Calculations on Hf3SSe3Te2 (space group P3m1) with rVV10 yield a density of states within about 0.2 eV of the Fermi energy of 0.234 states/eV per atom, a G_VRH of 20.31 GPa, an E_Hill of 50.43 GPa, a second-order elastic constant C11 of 92.12 GPa, a second-order elastic constant C12 of 18.04 GPa and a second-order elastic constant C13 of 12.88 GPa. Calculations on V2Ti2CN3 (space group Cmmm) with DFT-HSE06 yield a density of states within about 0.2 eV of the Fermi energy of 0.281 states/eV per atom. Calculations on FeCo2Pd (space group P4mm) with HLE17 yield a magnetic moment of 1.65 μB/atom. Calculations on RhPd3 (space group I4/mmm) with DFT-r2SCAN (remark: doubtful) yield a c-axis Drude plasma frequency of 5.225 eV. With DFT-PBEsol, we obtain for TiNbMoSi5 (space group P4/mmm) a density of states within about 0.2 eV of the Fermi energy of 0.761 states/eV per atom. With DFT-HSE06, we obtain for AlNbO4 (space group P2/c) a calculated E_g (direct) of 4.902 eV. Calculations on Sn4CdSe5 (space group I4/m) with DFT-HSE06 yield a calculated energy gap of 0.24 eV. Calculations on La2Ag2SiZn (space group P3m1) with PET-OMat-S (machine-learned potential) yield an incompressibility of 62 GPa. With DFT-r2SCAN, we obtain for β-cristobalite-type GeO2 (space group I-42d) (+2% (001) biaxial strain) a mean atomic volume of 16.4 Å³ per atom. Measurements on unstrained GeO2 (P42/mnm) find a volume of 9.26 Å³/atom (diffraction). Calculations on Ta3S2 (space group I4/mmm) with optB88-vdW yield a calculated energy gap of 0.00 eV. With PET-MAD-S 1.6 (machine-learned potential), we obtain for PbCd4Se5 (space group Imm2) (+1.8% shear strain between [100] and [010]) an energy relative to the unstrained structure of 0.183 meV atom⁻¹ and a shear stress σ_s of 0.100 GPa. With DFT-PBEsol, we obtain for ZrTaNb (space group I4mm) a resistivity ρ at 300 K of 44.7 μΩ cm. Calculations on Zr2P2O (space group C2/m) with DFT-HSE06 yield a density of states within about 0.2 eV of the Fermi energy of 0.105 states/eV per atom. With MS0, we obtain for GaPtLi (space group P6_3/mmc) a mean atomic volume of 14.1 Å³ per atom. With DFT (LDA), we obtain for Al3InP3As (space group Pmm2) (P = 3 GPa) a calculated energy gap of 1.22 eV. Calculations on AlNaSe2 (space group C2) with DFT-r2SCAN yield an ε_s of 4.5. With optB88-vdW, we obtain for SnPb3STe3 (space group Pmm2) (remark: without LO-TO splitting) a highest-frequency Γ mode without LO–TO splitting of 186 cm-1. With PET-MAD-S 1.6 (machine-learned potential), we obtain for Zr4N3 (space group R-3m) (remark: doubtful: the cell is unstable against strain in DFT) a G_VRH of 100.1 GPa, an E_Hill of 249.4 GPa, a second-order elastic constant C11 of 310.4 GPa, a second-order elastic constant C12 of 82.37 GPa, a second-order elastic constant C13 of 98.99 GPa and a second-order elastic constant C33 of 293.4 GPa. Calculations on ZnCuAs (space group Cmcm) with HISS+SOC yield a calculated energy gap of 0.00 eV. Calculations on Ni3Hf (space group Pm-3m) with PET-OMat-S (machine-learned potential) yield a min. optical phonon freq. at Γ (imag. as negative) of 144.6 cm-1. With r²SCAN+D3(BJ)-ATM, we obtain for ZrCaGe2O7 (space group C2) (remark: doubtful) a hole conductivity effective mass (directional harmonic mean) of 2.151 m_e. With HISS, we obtain for SrSiAsP (space group I212121) an incompressibility of 57 GPa. Calculations on SnPb2MgS4 (space group P2/m) with LC-ωPBE yield a calculated energy gap of 3.93 eV. Calculations on Cu2SrO2 (space group I4_1/amd) (+2% strain applied along the [001] axis) with HSE03 yield a calculated energy gap of 2.94 eV. Experiment gives unstrained Cu2SrO2 (tetragonal, I41/amd) a band gap of 3.3 eV (direct).